Calculated properties

When Ca13Nb3Si8O36 in P1 is calculated with DFT-r2SCAN (remark: the magnetic order is undecided), the largest atomic moment is 0.41 μB, the magnetisation is 0.01 T and the lead of parallel spins over the best other order is 0.0 meV per magnetic atom.

We ran DFT-r2SCAN on MgNiSi2O6 in C2/c (remark: the magnetic order is undecided) and found that its largest atomic moment is 1.68 μB, its magnetisation is 0.23 T and its lead of parallel spins over the best other order is -1 meV per magnetic atom.

We ran DFT-r2SCAN on quadruple perovskite YCu3Fe4O12 in Im-3 and found that its largest atomic moment is 3.35 μB, its magnetisation is 0.85 T, its size of the spin polarisation at Fermi level is 82 % and its lead of parallel spins over the best other order is 16 meV per magnetic atom.

We ran DFT-r2SCAN on Fe5Zn4 in I4/mmm and found that its largest atomic moment is 2.80 μB, its magnetisation is 1.34 T, its size of the spin polarisation at Fermi level is 42 % and its lead of parallel spins over the best other order is 98 meV per magnetic atom.

We ran DFT-r2SCAN on BaLa2Ru in R-3m (remark: the magnetic order is undecided) and found that its largest atomic moment is 0.13 μB, its magnetisation is 0.01 T and its size of the spin polarisation at Fermi level is 42 %.

When Bi8NiIn3Nb4O28 in P1 is calculated with DFT-r2SCAN (remark: the magnetic order is undecided), the largest atomic moment is 1.97 μB, the magnetisation is 0.06 T and the lead of parallel spins over the best other order is 0.0 meV per magnetic atom.

When ZrCoGa in P-62m is calculated with DFT-r2SCAN (remark: the magnetic order is undecided), the largest atomic moment is 0.98 μB, the magnetisation is 0.07 T, the size of the spin polarisation at Fermi level is 6 % and the lead of parallel spins over the best other order is -27 meV per magnetic atom.

When Co4Ir in I4/m is calculated with DFT-r2SCAN, the largest atomic moment is 2.04 μB, the magnetisation is 1.71 T, the size of the spin polarisation at Fermi level is 59 % and the lead of parallel spins over the best other order is 187 meV per magnetic atom.

When Sc2Co21B6 in Fm-3m is calculated with DFT-r2SCAN, the largest atomic moment is 2.14 μB, the magnetisation is 1.17 T, the size of the spin polarisation at Fermi level is 58 % and the lead of parallel spins over the best other order is 92 meV per magnetic atom.

When Sc3Sb in Cmcm is calculated with r²SCAN+rVV10 (remark: the magnetic order is undecided), the largest atomic moment is 0.28 μB, the magnetisation is 0.12 T, the size of the spin polarisation at Fermi level is 24 % and the lead of parallel spins over the best other order is 0.4 meV per magnetic atom.

We ran r²SCAN+U on NaVSi2O6 pyroxene and found that its largest atomic moment is 1.52 μB, its magnetisation is 0.00 T and its lead of parallel spins over the best other order is -7 meV per magnetic atom.

When ErFe2Si2 in I4/mmm is calculated with DFT-r2SCAN (remark: 4f moments left out), the largest atomic moment is 2.57 μB, the magnetisation is 0.76 T, the size of the spin polarisation at Fermi level is 9 % and the lead of parallel spins over the best other order is 40 meV per magnetic atom.

When Zr3Mn4Si4 in Immm is calculated with DFT-r2SCAN, the largest atomic moment is 2.97 μB, the magnetisation is 0.00 T, the size of the spin polarisation at Fermi level is 0.00 % and the lead of parallel spins over the best other order is -67 meV per magnetic atom.

When Co3MnO8 in P63mc is calculated with DFT-HSE06, the largest atomic moment is 2.64 μB and the magnetisation is 0.00 T.

When alpha-iron orthosilicate is calculated with DFT-r2SCAN, the largest atomic moment is 3.42 μB, the magnetisation is 0.00 T and the lead of parallel spins over the best other order is -23.7 meV per magnetic atom. When it is measured, the ordered moment is 3.9 μB (olivine, for Fe, Fe II site, neutron diffraction).

We ran r²SCAN+U on beryllium chromite in Pnma and found that its largest atomic moment is 2.46 μB, its magnetisation is 0.00 T and its lead of parallel spins over the best other order is -13 meV per magnetic atom. In the lab, BeCr2O4 (Pnma) shows an ordered moment of 2.75 μB (for Cr, 4.2 K, Cr II site).

We ran r²SCANh on Bi8Ir7SbO32 in P1 (remark: the magnetic order is undecided) and found that its largest atomic moment is 0.71 μB and its magnetisation is 0.04 T.

We ran DFT-r2SCAN on Sr23PtNb4O32 in Pm and found that its largest atomic moment is 0.42 μB and its magnetisation is 0.02 T.

When Y3PtGe2 in Pnma is calculated with DFT-r2SCAN (remark: the magnetic order is undecided), the largest atomic moment is 0.08 μB, the magnetisation is 0.06 T and the size of the spin polarisation at Fermi level is 22 %.

We ran DFT-r2SCAN on Pu6HfO12 in R-3 and found that its largest atomic moment is 4.08 μB, its magnetisation is 1.17 T, its size of the spin polarisation at Fermi level is 100 % and its lead of parallel spins over the best other order is 11 meV per magnetic atom.

When Na3ZnF6 in P21/c is calculated with r²SCAN+rVV10 (remark: the magnetic order is undecided), the largest atomic moment is 0.31 μB, the magnetisation is 0.10 T and the lead of parallel spins over the best other order is 2 meV per magnetic atom.

We ran DFT-r2SCAN on ScCoSi in Pnma and found that its largest atomic moment is 0.62 μB, its magnetisation is 0.00 T, its size of the spin polarisation at Fermi level is 0.00 % and its lead of parallel spins over the best other order is -8 meV per magnetic atom.

When Ag16Cd7MoSi8O32 in P1 is calculated with DFT-r2SCAN, the largest atomic moment is 1.04 μB, the magnetisation is 0.00 T and the lead of parallel spins over the best other order is -3 meV per magnetic atom.

We ran DFT-r2SCAN on gadolinium oxytelluride in I4/mmm and found that its largest atomic moment is 6.85 μB, its magnetisation is 0.00 T and its lead of parallel spins over the best other order is -6 meV per magnetic atom.

When LiMnF6 in R-3 is calculated with r²SCAN+rVV10, the largest atomic moment is 1.79 μB, the magnetisation is 0.27 T, the size of the spin polarisation at Fermi level is 100 % and the lead of parallel spins over the best other order is 12 meV per magnetic atom.

When Ni5(PO4)4 in P-1 is calculated with DFT-r2SCAN, the largest atomic moment is 1.78 μB, the magnetisation is 0.00 T, the size of the spin polarisation at Fermi level is 0.00 % and the lead of parallel spins over the best other order is -18 meV per magnetic atom.

When AuIn16Ge16Te47 in Cm is calculated with r²SCAN+rVV10 (remark: the magnetic order is undecided), the largest atomic moment is 0.08 μB and the magnetisation is 0.00 T.

When Co8Si in I4/mmm is calculated with DFT-r2SCAN, the largest atomic moment is 1.85 μB, the magnetisation is 1.65 T, the size of the spin polarisation at Fermi level is 50 % and the lead of parallel spins over the best other order is 130 meV per magnetic atom.

When Fe7Ni3 in P4/mmm is calculated with DFT-r2SCAN, the largest atomic moment is 2.90 μB, the magnetisation is 2.18 T, the size of the spin polarisation at Fermi level is 59 % and the lead of parallel spins over the best other order is 25 meV per magnetic atom. Experimentally, Fe0.7Ni0.3 (alloy, fcc, Fm-3m) has a saturation moment per atom of 1.16 μB (powder, 5 K, 5 μm single-crystal particles, magnetization curve extrapolation).

When double perovskite La2MgIrO6 is calculated with DFT-PBEsol, the largest atomic moment is 0.41 μB, the magnetisation is 0.09 T, the size of the spin polarisation at Fermi level is 86 % and the lead of parallel spins over the best other order is 6 meV per magnetic atom. In experiments on it, the ordered moment is 0.6 μB (for Ir, new refinement of earlier neutron powder data).

When Zr6GaC4 in P63/mmc is calculated with DFT-r2SCAN, the largest atomic moment is 0.08 μB, the magnetisation is 0.00 T, the size of the spin polarisation at Fermi level is 0.00 % and the lead of parallel spins over the best other order is -13 meV per magnetic atom.

We ran DFT-r2SCAN on GdP5 in P21/m and found that its largest atomic moment is 7.04 μB, its magnetisation is 0.00 T and its lead of parallel spins over the best other order is -2 meV per magnetic atom.